DFT results

Crystal  Symmetry  Case  measured  Theory  Remark  Volume [Å³/atom]
Al1 Cu2 S3  Cm, #8  -  -  DFT (r2SCAN)  -  18.1
Rh4Ni  I4/m  at 2.5 GPa  -  SG4  -  12.8
Cd1 I1 Li1 Te1  R3m, #160  -  -  DFT (PBEsol)  -  33.5
Ca1 Cu2 S2  P-3m1, #164  -  -  mBEEF  -  17.4
MAX-phase Zr<sub>2</sub>InN  -  uniaxial strain ε = +0.75% along [0001]  -  BEEF-vdW  -  17.8
BaO  P63mc  -  -  rigid-ion Morse (force field)  doubtful: it relaxed to a cell whose proportions differ from the given one's by over 8%  24.5
hexagonal perovskite CsVCl<sub>3</sub>  -  -  volume 26.79 Å³/atom (diffraction)  DFT (LDA)  not the ground state  24.0
Cd4SnTe5  R-3m  -  -  SOGGA  -  27.3
Pd5 Sb1 Sc1  P4/mmm, #123  -  -  SevenNet-l3i5 (machine-learned potential)  -  17.6
Se2 Sr3 Te1  P-3m1, #164  -  -  PET-OMAD-S (machine-learned potential)  -  31.7
Ta3 W5  Im-3m, #229  -  -  optB88-vdW  -  16.7
Br1 Lu1 Mo1 O4  P-1, #2  uniaxial strain ε = -0.8% along [001]  -  DFT (r2SCAN)  -  17.1
Ca1 Ni1 P2 Pd1  I-4m2, #119  -  -  DFT (PBEsol)  -  15.1
Be2 S1 Se3 Zn2  Cm, #8  -  -  DFT (PBEsol)  -  18.7
NbWMo4  Cmmm  -  -  DFT (LDA)  -  15.5
KAu2PSe4  I222  at 3 GPa  -  BEEF-vdW  -  26.3
Si3 Sn1  Pmmn, #59  -  -  PET-OMAD-S (machine-learned potential)  -  23.2
As2 Ga2 In5 P5  R3m, #160  -  -  r²SCAN+D3(BJ)-ATM  -  24.6
Al4 As2 P1 Sb1  I-42m, #121  -  -  r²SCAN+SOC  -  23.7
Al2 Ga1 N4 Sc1  Pmm2, #25  -1% biaxial strain parallel to (001)  -  DFT (PBEsol)  -  11.5
Pd1 Sb2 Zn1  P-3m1, #164  -  -  r²SCAN+SOC  -  21.6
Cs5 Cu1 O2 Te1  P4/mmm, #123  -  -  DFT (PBEsol)  -  36.2
Ge1 Mg4 O8 Sn1  F-43m, #216  -  -  DFT (r2SCAN)  -  10.6
In7 N3 Sb4  R3, #146  -  -  DFT (PBEsol)  -  24.2